Crystal  Symmetry  System  measured  Theory  Remark  Result
CaCoAs2  P4/nmm  at 6 GPa  -  BEEF-vdW  -  computed band gap 0.00 eV
tetragonal Re-Ir compound ReIr8  I4/mmm  -  -  HSE12  -  DOS within ~0.2 eV of EF 0.422 states/eV per atom
InSeF  C2/m  -  -  RPA@r2SCAN  -  E_form -1.50 eV/atom
cubic Nb-Ru-Li compound NbRu2Li  Fm-3m  on the lattice of NbRu2Zn  -  DFT-r2SCAN  -  computed band gap 0.00 eV
MgCdTe2  Amm2  +3% uniaxial strain along [010]  -  DFT-r2SCAN  -  median photon energy of the optical transitions 5.052 eV; ΔE vs. the undeformed cell 2.100 meV per atom; σ_uniaxial (tensile > 0) 0.678 GPa
orthorhombic lithium aluminum selenide LiAlSe2  Aem2  -  LiAlSe2 (Pna21): band gap 3.6 eV (powder, optical band gap)  SCAN  -  computed band gap 2.19 eV
wurtzstannite Cu2CdGeS4  -  +1% biaxial strain in the (010) plane  -  PET-MAD-S 1.6 (machine-learned potential)  -  ΔE vs. the undeformed cell 1.441 meV per atom; direction-averaged in-plane stress σip (positive for tension) 1.152 GPa
orthorhombic Sn-La-Pt compound Sn2LaPt  Cmcm  -  -  DFT-r2SCAN  -  mass per unit volume 9.656 g/cm3; average nearest-neighbor distance ⟨dNN⟩ 2.850 Å; cell parameter a 4.505 Å; b lattice parameter 11.84 Å; lattice parameter c 7.373 Å; mean Sn-site bond distance (CN = 12) 3.293 Å
monoclinic Pb6S5Se  C2/m  -  -  SevenNet-l3i5 (machine-learned potential)  -  GH 24.02 GPa; aggregate Young's modulus Y (VRH) 62.32 GPa; ν_VRH 0.297; longitudinal sound speed in the polycrystalline material 3.346 km s⁻¹; transverse elastic wave velocity in the polycrystal 1.798 km s⁻¹; θD from elastic constants 197.7 K
tetragonal InGa3P2Sb2  I-4m2  -  -  TM  -  computed band gap 0.00 eV
monoclinic lithium lanthanum ruthenium oxide LiLa2RuO6  C2/m  -  LiLa2RuO6 (P21/c): ordered moment 2.2 μB (for Ru, give or take 0.2, by neutron diffraction)  DFT-PBEsol  -  largest local spin magnetic moment μ_spin 1.440 μB
rhombohedral ScSbIn2O6  R3  -  -  DFT-r2SCAN  -  cell parameter a 5.625 Å; lattice parameter c 28.70 Å; mass per unit volume 6.239 g/cm3; average nearest-neighbor distance ⟨dNN⟩ 2.135 Å
tetragonal Mg-Sc-Co compound Mg2Sc2Co  I4/mmm  at 8 GPa  -  DFT-PBEsol  doubtful: the k-mesh, or the interpolation on it, may be too coarse  DOS within ~0.2 eV of EF 0.542 states/eV per atom; largest local spin magnetic moment μ_spin 0.574 μB
orthorhombic strontium copper silicide SrCuSi2  Cmcm  -  -  SevenNet-0 (machine-learned potential)  without LO-TO splitting  highest optical phonon frequency at Γ 341 cm⁻¹
cubic Co-Pt compound CoPt7  Fm-3m  spins alternating (001) planes  -  DFT-PBEsol  -  cell parameter a 7.757 Å; mass per unit volume 20.27 g/cm3; average nearest-neighbor distance ⟨dNN⟩ 2.742 Å
orthorhombic Ta-W-Ru-Ni compound TaWRuNi5  Amm2  -  -  DFT-PBEsol  -  E_form -0.23 eV/atom